Calculated properties

At the r2SCAN+rVV10 level, orthorhombic Sb2TeS2 [Pnma] shows a ρ of 5.34 g/cm^3, a decomposition energy ΔE_d (compound minus competing phases) of 39 meV atom⁻¹ and a cohesive energy E_c of 3.07 eV atom⁻¹. At the r2SCAN level, cubic CaAg2In intermetallic [Fm-3m] shows a formation energy per atom of -0.32 eV atom⁻¹. According to r2SCAN, the (0001) surface of HgSb2 [P-3m1] has a γ_surf of 0.23 J/m^2. According to py-sc-fermi, on r2SCAN's energies with HSE06's band edges, orthorhombic strontium zinc oxide (SrZnO2) [Pnma] has a Fermi level relative to the VBM at 300 K of 0.80 eV, a log10 valence-band hole density (cm⁻³, T = 300 K) of 7.2 and a common logarithm of the number of dissolved acceptor impurity atoms per cubic centimetre of 18.3. According to r2SCAN, the (211) surface of UNi4Cu [F-43m] has a γ_surf of 2.20 J/m^2. According to r2SCAN+rVV10, NiSbS [P213] has a G-modulus of 60 GPa and a Young's modulus of 151 GPa. According to r2SCAN, the (11-2) surface plane of monoclinic Zr2Ni6Cu intermetallic [C2/m] (NSP calculation) has a γ_surf of 2.42 J/m^2. At the the study of adsorption in HSE06 (starting from r2SCAN's structures) level, the (11-3) surface of CaPt2Al3 [C2/m] shows an OH adsorption energy (HSE06) of -1.77 eV, an adsorption energy E_ads of Cl at the HSE06 level of -1.85 eV and a ΔE_ads(Cl) − ΔE_ads(OH) (HSE06) of -0.087 eV. At the r2SCAN level, monoclinic Sn5Cu6 (112) (slab: large) shows a r2SCAN-calculated hydrogen adsorption energy ΔE_H of -0.10 eV, a r2SCAN-calculated oxygen adsorption energy ΔE_O of 0.82 eV and a r²SCAN adsorption energy difference ΔE_H* − ΔE_O* of -0.92 eV. According to r2SCAN, monoclinic KAsSe2 [Cc] has a magnetization M of 0.00 μ_B/atom. According to r2SCAN+U, monoclinic lithium yttrium molybdenum oxide (LiY5Mo2O12) [Cm] has a G-modulus of 70 GPa and a Young's modulus of 184 GPa. According to r2SCAN+rVV10, the (012) surface plane of orthorhombic YbAu3 intermetallic [Pmmn] has an electron work function of 4.65 eV. At the HSE06 level, tetragonal calcium tantalum oxide (Ca3Ta2O8) [I41/a] shows a theoretical minimum direct band gap of 5.89 eV, a ρ of 5.91 g/cm^3 and a decomposition energy ΔE_d (compound minus competing phases) of 19 meV atom⁻¹. According to r2SCAN+rVV10, monoclinic sodium bismuth oxide (NaBiO2) [C2/c] has a magnetization M of 0.00 μ_B/atom. Experimentally, W2BaTeO9 (P21) has a volume of 13.97 Å³/atom (293 K, diffraction). According to r2SCAN, monoclinic W2BaTeO9 [P21] has a cell volume per atom of 14.1 Å³/atom. At the r2SCAN+rVV10 level, monoclinic Zn2As2O7 [C2/c] shows a G-modulus of 38 GPa and a Young's modulus of 98 GPa. At the r2SCAN level, a neutral C vacancy in V3CAs [Cmcm] shows a change in total supercell magnetisation on introducing a vacancy of 0.16 μB. At the r2SCAN level, a neutral Ni vacancy in ZrNi2 [Fd-3m] (Ni-rich) shows a defect formation enthalpy ΔH_f of 2.57 eV. At the r2SCAN, of the electrons alone, at long wavelengths level, YBi3O6 [R-3] shows an index of refraction (n) of 2.259 and a double refraction of 0.101. According to r2SCAN, the (10-1) surface plane of monoclinic nickel ruthenium silicide (Ni3RuSi4) [Pm] (NSP calculation) has a γ_surf of 1.88 J/m^2. At the r2SCAN level, the (112) surface plane of tetragonal tantalum vanadium silicide (Ta4VSi3) [I4/mcm] shows a γ_surf of 2.63 J/m^2. According to HSE06, Li4TaNb3O12 [R3] has a ρ of 5.36 g/cm^3 and a decomposition energy ΔE_d (compound minus competing phases) of 2 meV atom⁻¹. According to r2SCAN+rVV10, monoclinic MoSmO4Cl [C2/m] has a formation energy per atom of -2.76 eV atom⁻¹. According to r2SCAN, the (10-11) surface plane of rhombohedral ruthenium aluminum germanide (Ru4AlGe3) [R3] has a γ_surf of 1.93 J/m^2.